Compound	Symmetry	Case	Theory	Remark	Result	measured
Al1 In2 P1 Sb2	Cm, #8	neutral P on the Al site (next to 2 P and 2 Sb), 36-atom simulation cell	r2SCAN+D4	-	computed widest gap near the Fermi level 0.678 eV; computed gap between filled and empty levels 0.678 eV	-
MgSiO<sub>3</sub> post-perovskite	Cmcm, #63	Re substitutional on Mg, 25% Re doping	DD-PBE0	-	computed widest gap near the Fermi level 3.904 eV; computed gap between filled and empty levels 3.904 eV; net spin moment of the cell 1 μB; largest spin moment on one atom 0.563 μB	undoped MgSiO3 (enstatite, Pbca): band gap 8.8 eV (300 K, normal-incidence specular reflectance)
Ca3SnF2	Cmcm	-	GAM	-	computed widest gap near the Fermi level 0.383 eV; computed gap between filled and empty levels 0.383 eV	-
cristobalite-like GeSe<sub>2</sub>	I-42d, #122	Mg substitutional on Ge, 10% Mg doping	r2SCANh	doubtful: the cell's symmetry or starting geometry may have kept it from a lower structure	computed widest gap near the Fermi level 1.663 eV; computed gap between filled and empty levels 0.000 eV; net spin moment of the cell 0.250 μB; largest spin moment on one atom 0.035 μB	undoped GeSe2 (P21/c): band gap 2.74 eV (at an unstated temperature)
In4TeSe2S	Pm	-	HSE06+D3(BJ)	-	computed widest gap near the Fermi level 1.014 eV; computed gap between filled and empty levels 1.014 eV	-
Ge3 Ru2	P-4c2, #116	W substitutional on Ru (site 1 of 3), 1-in-16 replacement	DFT-r2SCAN	-	computed widest gap near the Fermi level 0.299 eV; computed gap between filled and empty levels 0.000 eV	undoped Ge3 Ru2 (tetragonal high-temperature phase, P-4c2): band gap 0.34 eV (high-temperature phase, gap derived from resistivity, resistivity vs temperature)
I3 In1 Sn1	Cmcm, #63	-	HSE12s	-	computed widest gap near the Fermi level 2.050 eV; computed gap between filled and empty levels 2.050 eV	-
At1 Fr1 Mn1 O6	P312, #149	neutral interstitial Fr, 27-atom simulation cell	DFT-HSE06	not the ground state; doubtful	computed widest gap near the Fermi level 1.089 eV	-
wurtz-stannite Cu<sub>2</sub>CdSiSe<sub>4</sub>	-	Au substitutional on Cd, 1-in-4 replacement	TASK	-	computed widest gap near the Fermi level 1.474 eV; computed gap between filled and empty levels 0.000 eV	-
C1 N4 Si2	Pc, #7	Cr substitutional on Si, 1-in-8 replacement	TASK	-	computed widest gap near the Fermi level 1.413 eV; computed gap between filled and empty levels 1.413 eV	-
Ba2 O6 Pb1 Ti1	Fm-3m, #225	F substitutional on O, 1-in-18 replacement	DFT-HSE06	-	computed widest gap near the Fermi level 1.786 eV; computed gap between filled and empty levels 0.000 eV	-
As3 Ga2 In2 P1	Pm, #6	Sb substitutional on P, 1-in-4 replacement	DFT-HSE06	-	computed widest gap near the Fermi level 0.798 eV; computed gap between filled and empty levels 0.798 eV	-